compound; symmetry; case; method; remark; result; experimental value
Ta6N5; R-3m; -; r2SCAN meta-GGA; -; formation energy from the elements -1.18 eV atom⁻¹; -
Ni2Cu2Zn3Ge (110) surface; Pn-3m; -; r2SCAN meta-GGA; on the NiCuZnGe side of (110), next to Ni, at a higher saddle than the lowest, with the bond at 1.34 Å; ETS(H2 dissociation, r²SCAN) 0.18 eV; -
YBi2SbO6; P2/c; -; r2SCAN+U; with spin-orbit coupling; energy relative to competing phases 51 meV atom⁻¹; -
GdAg16In14GaSe16S16; P1; -; HSE06 hybrid DFT; -; calculated energy gap 1.37 eV; -
LaRuH5; Immm; -; r2SCAN meta-GGA; -; "density ρ 5.64 g/cc; cohesive energy of the solid 3.65 eV atom⁻¹"; -
MgPdSe2 (104) surface; P42/mmc; -; r2SCAN meta-GGA; perhaps lowered by a distortion; surface energy σ 0.63 J m-2; -
BaSi2Te5; Fd-3m; -; HSE06 hybrid DFT; -; "calculated minimum direct band gap 1.72 eV; calculated Eg (with SOC) 1.63 eV"; -
GeSi3HBr; P21/m; -; HSE06 hybrid DFT; -; formation energy from the elements -0.16 eV atom⁻¹; -
ordered Mg0.5Hg0.5SiP2; I-4; -; r2SCAN+rVV10; -; "density ρ 4.04 g/cc; energy relative to competing phases 1 meV atom⁻¹; cohesive energy of the solid 3.62 eV atom⁻¹"; -
Ru4Rh5; I4/mmm; -; r2SCAN meta-GGA; -; "modulus of elasticity in shear 188 GPa; Young's modulus (Y) 468 GPa"; -
TiGe; Pnma; -; r2SCAN meta-GGA; -; V/N 16.0 Å3/atom; -
titanium dioxide (TiO2); I4/mmm; -; r2SCAN+U; -; B0 198 GPa; TiO2 (phase not stated): bulk modulus = 214 GPa
Hf8ON2 (001) surface; C2/m; -; RPBE; -; H adsorption energy (RPBE) -1.22 eV; -
MoSi2; Fddd; -; r2SCAN meta-GGA; -; V/N 13.3 Å3/atom; MoSi2 (I4/mmm): volume = 13.42 Å³/atom (diffraction)
Sr3TaO6; P21/c; -; r2SCAN meta-GGA; -; "density ρ 5.88 g/cc; energy relative to competing phases 83 meV atom⁻¹; cohesive energy of the solid 6.03 eV atom⁻¹; DOS(EF) 0.35 per eV per atom"; -
Hf2TaW3; P-3m1; -; r2SCAN meta-GGA; -; net magnetization 0.00 μB per atom; -
PbTa2PS2; P-6m2; -; r2SCAN meta-GGA; -; "density ρ 9.27 g/cc; energy relative to competing phases 2 meV atom⁻¹; cohesive energy of the solid 5.69 eV atom⁻¹; DOS(EF) 0.22 per eV per atom"; -
GaAl2GeSiAs3; R3m; (11-20) surface; r2SCAN meta-GGA; -; "NH adsorption energy (r2SCAN) 0.31 eV; NH2 adsorption energy (r2SCAN) -1.05 eV; r2SCAN adsorption energy difference (NH minus NH2) 1.37 eV"; -
TaCoNi2; Amm2; -; r2SCAN meta-GGA; -; "modulus of elasticity in shear 110 GPa; Young's modulus (Y) 284 GPa"; -
zinc hexafluorogermanate (ZnGeF6); R-3; -; r2SCAN meta-GGA; -; formation energy from the elements -2.65 eV atom⁻¹; -
LiP3; Pmn21; -; r2SCAN+rVV10; -; B0 30 GPa; -
Y2Ru3Si3; Pmmn; -; r2SCAN meta-GGA; -; formation energy from the elements -0.79 eV atom⁻¹; -
Na2Ba9Sn3O4 (010) surface; Cmmm; -; r2SCAN meta-GGA; -; r2SCAN molecular adsorption energy of NH3 -0.68 eV; -
CuTcO4; R-3; -; r2SCAN+U+rVV10; -; "modulus of elasticity in shear 6 GPa; Young's modulus (Y) 15 GPa"; -
beta-bismuth tantalate (1-20) surface; -; -; r2SCAN meta-GGA; -; surface energy σ 0.81 J m-2; -
SrCd2As2; P-3m1; -; r2SCAN+rVV10; -; V/N 25.4 Å3/atom; -
Pd3Ag; Pm-3m; -; r2SCAN meta-GGA; -; "density ρ 11.48 g/cc; energy relative to competing phases 10 meV atom⁻¹; cohesive energy of the solid 3.82 eV atom⁻¹; DOS(EF) 0.96 per eV per atom"; -
CsHg2; Imma; -; r2SCAN+rVV10; -; calculated energy gap 0.00 eV; -
Li8HfO6 (0001) surface; R-3; -; r2SCAN meta-GGA; -; ionization potential 4.01 eV; -
WAl3 (001) surface; C2/m; -; r2SCAN meta-GGA; -; surface energy σ 1.31 J m-2; -
V3Re4Al; I4/mmm; -; r2SCAN meta-GGA; -; V/N 13.8 Å3/atom; -
lithium aluminum telluride (LiAlTe2); I-42d; -; r2SCAN meta-GGA; -; "density ρ 3.98 g/cc; energy relative to competing phases -57 meV atom⁻¹; cohesive energy of the solid 3.28 eV atom⁻¹"; -